Calculated properties

* anatase (TiO2), -1.5% biaxial strain in the (001) plane: GFN1-xTB (tight binding) computed Eg 1.75 eV [measured: unstrained TiO2 (anatase, I41/amd): band gap 3.2 eV]
* cubic perovskite TiBaO3, at 4 GPa: HSEsol computed Eg 3.04 eV [measured: TiBaO3 (Pm-3m) at ambient pressure: band gap 3.41 eV (thermal gap from high-temperature equilibrium conductivity (above 600 C), conductivity minimum vs PO2)]
* ZnMgO2 (P3m1), -2% biaxial strain in the (0001) plane: PBE0@PBE computed Eg 4.07 eV [measured: ZnMgO2 (alloy, P63mc): band gap 4.5 eV (film)]
* Zr2TiO6 (Immm): DFT (r2SCAN) computed Eg 2.39 eV
* Ge3Si3N8 (Pm): PBE0@PBE computed Eg 5.28 eV
* GeSi2 (Cm): DFT (PBEsol) computed Eg 0.39 eV
* In4Ga4P5As3 (Cm): hybrid DFT (HSE06) computed Eg 1.10 eV
* Ga4InAs2Sb3 (R3m), +1% biaxial strain in the (0001) plane: DFT (PBEsol) computed Eg 0.00 eV
* Ru3ZrC (Pm-3m): DFT (r2SCAN) computed Eg 0.00 eV
* CdZnTe2 (R3m): DFT-LDA computed Eg 0.70 eV
* MoWS3Se (P3m1), -1.5% uniaxial strain along [0001]: DFT (PBE) computed Eg 0.62 eV
* Ge2SiN4 (P21/m): PBE+rVV10L computed Eg 2.50 eV
* Sc2O2Se (I4/mmm), at 9 GPa: WC computed Eg 1.24 eV
* Ge2Y2Te5 (P-3m1), -0.5% uniaxial strain along [1-100]: rev-vdW-DF2 computed Eg 0.91 eV
* MoW2N3 (Amm2), -1.5% biaxial strain in the (010) plane: DFT (PBE) computed Eg 0.00 eV
* ZnNiLa2O6 (R-3), +1.5% uniaxial strain along [0001]: DFT (PBEsol) computed Eg 0.98 eV